Simulation summary

Q: What does r2SCAN meta-GGA give for SrPdP [P63/mmc]?
A: The unit-cell edge length a is 4.131 Å, the c lattice constant is 8.951 Å, the theoretical density is 5.650 g cm⁻³ and the ⟨d_NN⟩ is 2.680 Å.

Task: estimate the r2SCAN meta-GGA result for Ga₃GeMg₆Si₂ [C2] (-1.6% biaxial strain in the (001) plane).
Answer: unit-cell edge length a 8.755 Å, lattice parameter b 9.404 Å, c lattice constant 5.744 Å, theoretical density 3.539 g cm⁻³, ⟨d_NN⟩ 2.562 Å and shortest Mg nearest-neighbour distance 2.655 Å

Task: estimate the r2SCAN meta-GGA result for Ca₂P₂Sr [P3̄m1].
Answer: unit-cell edge length a 4.706 Å, c lattice constant 7.493 Å, theoretical density 2.655 g cm⁻³ and ⟨d_NN⟩ 2.924 Å

Q: What does r2SCAN meta-GGA give for monoclinic Ge₂In₂O₇ (+1% biaxial strain in the (001) plane)?
A: The unit-cell edge length a is 6.768 Å, the lattice parameter b is 8.912 Å, the c lattice constant is 4.902 Å, the theoretical density is 5.613 g cm⁻³, the ⟨d_NN⟩ is 1.817 Å and the shortest In nearest-neighbour distance is 2.134 Å.
Experiment gives Ge2In2O7 (C2/m) a = 6.647, b = 8.773, c = 4.918 Å (300 K, X-ray diffraction, on the paper's own axes).

Q: What does r2SCAN meta-GGA give for Ge₂Si [P3̄m1]?
A: The unit-cell edge length a is 3.953 Å, the c lattice constant is 9.677 Å, the theoretical density is 4.396 g cm⁻³ and the ⟨d_NN⟩ is 2.412 Å.

Q: What does r2SCAN+D3(BJ) give for SSeTe₂Zr₂ [P3m1] (+0.5% uniaxial strain along [11-20])?
A: The unit-cell edge length a is 3.856 Å, the c lattice constant is 12.82 Å, the theoretical density is 5.501 g cm⁻³, the ⟨d_NN⟩ is 2.716 Å, the shortest Zr nearest-neighbour distance is 2.563 Å and the d_max from Zr to its first coordination shell is 2.909 Å.

Q: What does r2SCAN meta-GGA give for Al₂Zr₅ [C2/m] (at 6 GPa)?
A: The unit-cell edge length a is 9.871 Å, the lattice parameter b is 4.065 Å, the c lattice constant is 6.953 Å, the theoretical density is 6.114 g cm⁻³, the ⟨d_NN⟩ is 2.970 Å and the average distance from the Zr site to its 12 nearest neighbors is 3.042 Å.

Task: estimate the HSE06 hybrid DFT result for In₂O₇Ti₂ [C2/m] (-2% biaxial strain in the (001) plane).
Answer: unit-cell edge length a 6.337 Å, lattice parameter b 8.891 Å, c lattice constant 5.301 Å, theoretical density 4.935 g cm⁻³, ⟨d_NN⟩ 1.870 Å and shortest O nearest-neighbour distance 1.777 Å

Task: estimate the r2SCAN meta-GGA result for GaInLi₂Se₄ [I4̄] (at 8 GPa).
Answer: unit-cell edge length a 5.576 Å, c lattice constant 10.94 Å, theoretical density 5.021 g cm⁻³, ⟨d_NN⟩ 2.375 Å and average distance from the Se site to its 4 nearest neighbors 2.402 Å

Task: estimate the r2SCAN meta-GGA result for CoRh₂Ti₃ [P4/mmm] (remark: doubtful: the run may have ended in a false, metastable or unconverged electronic or spin state).
Answer: unit-cell edge length a 2.976 Å, c lattice constant 9.683 Å and mean Co–neighbor distance (8 nearest neighbors) 2.588 Å

Q: What does r2SCAN meta-GGA give for ScGaCo2 [I4/mmm]?
A: The unit-cell edge length a is 4.176 Å, the c lattice constant is 5.905 Å, the theoretical density is 7.498 g cm⁻³, the ⟨d_NN⟩ is 2.557 Å and the mean Ga–neighbor distance (8 nearest neighbors) is 2.557 Å.

Q: What does r2SCAN meta-GGA give for GeMgN₂ [I4̄2d] (-1.2% biaxial strain in the (110) plane)?
A: The unit-cell edge length a is 4.670 Å, the c lattice constant is 8.474 Å, the theoretical density is 4.492 g cm⁻³, the ⟨d_NN⟩ is 1.912 Å, the shortest Mg nearest-neighbour distance is 2.064 Å and the d_max from Mg to its first coordination shell is 2.077 Å.
Experiment gives unstrained GeMgN2 (Pna21) a density of 4.41 g/cm³ (X-ray density, X-ray powder diffraction).

Task: estimate the r2SCAN meta-GGA result for InN₄Sc₃ [Pm3̄m] (at 3 GPa).
Answer: unit-cell edge length a 4.532 Å, theoretical density 5.454 g cm⁻³, ⟨d_NN⟩ 2.266 Å, shortest N nearest-neighbour distance 2.266 Å, d_max from N to its first coordination shell 2.266 Å and (V − V_0)/V_0 -1.432 %

Q: What does r2SCAN+D3(BJ) give for TaSe2 [R-3m]?
A: The unit-cell edge length a is 3.479 Å, the c lattice constant is 19.22 Å, the theoretical density is 8.377 g cm⁻³, the ⟨d_NN⟩ is 2.590 Å, the shortest Ta nearest-neighbour distance is 2.590 Å and the d_max from Ta to its first coordination shell is 2.590 Å.
When it is measured, a = 3.428, c = 19.1 Å (3R, phase reported at Ta excess x 0.03-0.25) and the density is 8.593 g/cm³ (CdCl2 type, powder, X-ray density).

Q: What does r2SCAN meta-GGA give for Ta₂V₃ [Fmmm]?
A: The unit-cell edge length a is 3.173 Å, the lattice parameter b is 4.545 Å, the c lattice constant is 21.17 Å, the theoretical density is 11.20 g cm⁻³, the ⟨d_NN⟩ is 2.555 Å and the shortest Ta nearest-neighbour distance is 2.697 Å.

Task: estimate the r2SCAN meta-GGA result for K2MgGeS4 [I-42m].
Answer: unit-cell edge length a 7.740 Å, c lattice constant 6.397 Å, theoretical density 2.630 g cm⁻³ and ⟨d_NN⟩ 2.509 Å

Task: estimate the r2SCAN meta-GGA result for CdHg3SeTe3 [R3m].
Answer: unit-cell edge length a 9.144 Å, c lattice constant 11.23 Å, theoretical density 7.205 g cm⁻³ and ⟨d_NN⟩ 2.749 Å

Q: What does r2SCAN meta-GGA give for 2H-AlN?
A: The unit-cell edge length a is 3.105 Å, the c lattice constant is 4.975 Å, the theoretical density is 3.277 g cm⁻³, the ⟨d_NN⟩ is 1.887 Å, the shortest N nearest-neighbour distance is 1.887 Å and the d_max from N to its first coordination shell is 1.899 Å.
Experiment gives it a = 3.111, c = 4.979 Å (wurtzite) and a density of 3.26 g/cm³ (hexagonal, theoretical).

Task: estimate the r2SCAN meta-GGA result for K2InBiCl6 [R3].
Answer: unit-cell edge length a 7.711 Å, c lattice constant 19.82 Å, theoretical density 2.999 g cm⁻³, ⟨d_NN⟩ 2.846 Å, shortest In nearest-neighbour distance 3.067 Å and d_max from In to its first coordination shell 3.176 Å

Task: estimate the r2SCAN meta-GGA result for BGaTi₃ [Pm3̄m].
Answer: unit-cell edge length a 4.233 Å, theoretical density 4.906 g cm⁻³, ⟨d_NN⟩ 2.292 Å and mean B–neighbor distance (6 nearest neighbors) 2.117 Å

Q: What does r2SCAN meta-GGA give for Ge₄HfTa₄Ti₂Zr [Amm2] (at 16 GPa)?
A: The unit-cell edge length a is 5.260 Å, the lattice parameter b is 5.259 Å, the c lattice constant is 14.17 Å, the theoretical density is 11.69 g cm⁻³, the ⟨d_NN⟩ is 2.618 Å and the shortest Ge nearest-neighbour distance is 2.599 Å.

Task: estimate the DFT (PBEsol) result for wurtzite SeZn (at 3 GPa).
Answer: unit-cell edge length a 3.923 Å, c lattice constant 6.455 Å, theoretical density 5.573 g cm⁻³, ⟨d_NN⟩ 2.408 Å, shortest Zn nearest-neighbour distance 2.408 Å and d_max from Zn to its first coordination shell 2.411 Å
When SeZn (wurtzite, P63mc) at ambient pressure is measured, a = 4.003, c = 6.54 Å and the density is 5.26 g/cm³ (300 K).

Q: What does r2SCAN meta-GGA give for BaO₈SrW₂ [I4̄]?
A: The unit-cell edge length a is 5.545 Å, the c lattice constant is 12.30 Å, the theoretical density is 6.326 g cm⁻³ and the ⟨d_NN⟩ is 1.931 Å.

Q: What does DFT (PBEsol) give for AlFeO₂Sr₆ [Fm3̄m] (-0.5% uniaxial strain along [111])?
A: The unit-cell edge length a is 10.15 Å, the theoretical density is 4.074 g cm⁻³, the ⟨d_NN⟩ is 2.745 Å, the shortest Sr nearest-neighbour distance is 2.536 Å, the d_max from Sr to its first coordination shell is 2.537 Å and the mean strain normal to the load axis is 0.097 %.

Q: What does r2SCAN meta-GGA give for PbO2 [C2/m] (+3% uniaxial strain along [010])?
A: The unit-cell edge length a is 15.46 Å, the lattice parameter b is 3.498 Å, the c lattice constant is 4.908 Å, the theoretical density is 9.019 g cm⁻³, the ⟨d_NN⟩ is 2.144 Å and the shortest Pb nearest-neighbour distance is 2.126 Å.
As measured, unstrained PbO2 (P42/mnm) has a density of 9.38 g/cm³ (298 K).

Q: What does r2SCAN meta-GGA give for PtZnZr [P6̄2m]?
A: The unit-cell edge length a is 7.156 Å, the c lattice constant is 3.528 Å, the theoretical density is 11.20 g cm⁻³, the ⟨d_NN⟩ is 2.682 Å and the mean Zr–neighbor distance (11 nearest neighbors) is 2.940 Å.

Q: What does r2SCAN meta-GGA give for K₂PtS₂ [Immm]?
A: The unit-cell edge length a is 3.617 Å, the lattice parameter b is 7.106 Å, the c lattice constant is 9.402 Å, the theoretical density is 4.637 g cm⁻³ and the ⟨d_NN⟩ is 2.728 Å.
In the lab, it shows a = 3.59 Å (diffraction, on the paper's own axes).

Task: estimate the r2SCAN meta-GGA result for O₈Sr₃V₂ [R3̄m].
Answer: unit-cell edge length a 5.609 Å, c lattice constant 20.12 Å, theoretical density 4.478 g cm⁻³, ⟨d_NN⟩ 1.883 Å, shortest V nearest-neighbour distance 1.692 Å and d_max from V to its first coordination shell 1.712 Å
As measured, it has a = 5.621, c = 20.1 Å (powder X-ray diffraction).

Task: estimate the r2SCAN meta-GGA result for InLu₂O₆Sn₃ [C2/m] (-1% biaxial strain in the (010) plane).
Answer: unit-cell edge length a 5.716 Å, lattice parameter b 10.08 Å, c lattice constant 6.990 Å, theoretical density 7.862 g cm⁻³, ⟨d_NN⟩ 2.215 Å and shortest O nearest-neighbour distance 2.183 Å

Q: What does r2SCAN meta-GGA give for MgSiPAs [I212121]?
A: The unit-cell edge length a is 5.771 Å, the lattice parameter b is 5.848 Å, the c lattice constant is 10.44 Å, the theoretical density is 2.985 g cm⁻³ and the ⟨d_NN⟩ is 2.357 Å.

Q: What does r2SCAN+D3(BJ) give for Pt₂Se₆Ti [P3̄m1] (at 8 GPa)?
A: The unit-cell edge length a is 3.617 Å, the c lattice constant is 15.03 Å, the theoretical density is 8.893 g cm⁻³, the ⟨d_NN⟩ is 2.493 Å, the shortest Se nearest-neighbour distance is 2.465 Å and the d_max from Se to its first coordination shell is 2.543 Å.

Q: What does r2SCAN meta-GGA give for Ti2NbV2Fe [C2/m] (-3% biaxial strain in the (100) plane)?
A: The unit-cell edge length a is 8.460 Å, the lattice parameter b is 4.972 Å, the c lattice constant is 4.770 Å, the theoretical density is 6.583 g cm⁻³, the ⟨d_NN⟩ is 2.534 Å and the shortest Ti nearest-neighbour distance is 2.765 Å.